[HISS] TiCoNiAl [P4_222]: computed band gap = 0.00 eV
[MN12-SX] Hf2Si [I4/mcm], +3% uniaxial strain along [100]: computed band gap = 0.00 eV
[GW (G0W0 from HSE06)] Ag4C4N4Te3S [Pm], +1.5% isotropic strain within the (001) plane: computed band gap = 3.27 eV
[DSH] Mg2SnSiN4 [I-4], -3% isotropic strain within the (001) plane: computed band gap = 4.25 eV
[AM05] In2SbAs [P-6m2]: computed band gap = 0.00 eV; vs experiment: InAs0.50Sb0.50 (alloy, zinc blende, F-43m): band gap 0.11 eV (film, 5 K, magneto-infrared transmission)
[HSE06] Cd3Zn3SSe5 [P3m1]: computed band gap = 1.67 eV
[GW (G0W0 from HSE06)] CO2 [P6_222]: computed band gap = 10.24 eV
[r2SCAN0] CuAu-type CuInS2: computed band gap = 2.12 eV; vs experiment: CuInS2 (I-42d): band gap 1.5 eV (optical absorption and thermoreflectance)